First-principles data

Crystal	Space group	System	Functional	Remark	Result	lab value
ordered CuZnAs0.25P0.75	P-43m	-	DFT-r2SCAN	-	formation energy -0.11 eV/atom	-
YScO3	P63/mmc	+3% biaxial strain in the (0001) plane, other dimensions held	LAK	-	energy relative to the unstrained cell 27.89 meV/atom; mean in-plane stress, positive in tension 10.29 GPa	-
Na2HCl	R-3m	-	SevenNet-l3i5 (machine-learned potential)	-	volume 19.4 Å³/atom	-
SnMn2CdO6	R3	-	MACE-MPA-0 (machine-learned potential)	without LO-TO splitting	highest zone-center phonon 577 cm-1	-
monoclinic InSe	C2/m	-	LDA (VWN)	doubtful: it includes the strain energy of another functional's geometry	energy relative to the P63/mmc structure 2.00 meV/atom	-
NbOI2	C2	-3% strain along the [001] axis, no transverse cell relaxation	r2SCAN+rVV10	-	energy relative to the unstrained cell 8.092 meV/atom; uniaxial stress, positive in tension -3.313 GPa	-
TaP	P-6m2	on the lattice of MoP	BLYP	-	density of states within about 0.2 eV of the Fermi level 0.173 states/eV per atom; mean Fermi velocity 4.138 10⁵ m/s	-
ordered Zn0.5Hg0.5S0.5Se0.5	R3m	+2% strain along the [11-20] axis, no transverse cell relaxation	DFT-PBEsol	-	energy relative to the unstrained cell 2.545 meV/atom; uniaxial stress, positive in tension 1.822 GPa	-
hexagonal diamond Si	-	(10-10) in-plane biaxial strain of +0.5%	HSE06@PBE	-	calculated band gap 0.94 eV	unstrained Si (4H, P63/mmc): optical gap 1.2 eV (single crystal)
NbErC2	R-3m	-	MACE-MPA-0 (machine-learned potential)	-	shear modulus (Hill average) 135.6 GPa; Young's modulus (Hill average) 339.5 GPa; elastic constant C11 409.6 GPa; elastic constant C12 124.4 GPa; elastic constant C13 149.2 GPa; elastic constant C33 385.7 GPa	-
BaLa2TiO6	R32	at 2 GPa	DFT-r2SCAN	-	volume 17.3 Å³/atom	-
Sn2Fe3Mn3N2	P-4m2	-	DFT-PBE	-	lattice constant a 3.909 Å; lattice constant c 7.843 Å; density 8.281 g/cm³; mean distance to the nearest neighbour 2.116 Å	-
Co2AlNi	P-6m2	-	EAM (force field)	doubtful: it relaxed to a cell whose proportions differ from the given one's by over 8%	bulk modulus 120 GPa	-
LaSbFe2O6	R3	-	rSCAN	-	calculated band gap 0.00 eV	-
YScTa2O8	P2	+0.8% uniaxial strain along [010]	DFT-PBE	-	calculated smallest direct gap 4.234 eV	-
PdCs2Br6	Fm-3m	lattice parameters set to Cs2PdI6 values	DFT-PBEsol	without LO-TO splitting	highest zone-center phonon 254 cm-1	unstrained PdCs2Br6 (Fm-3m): highest zone-centre phonon 255 cm⁻¹ (powder, far-infrared ATR peak)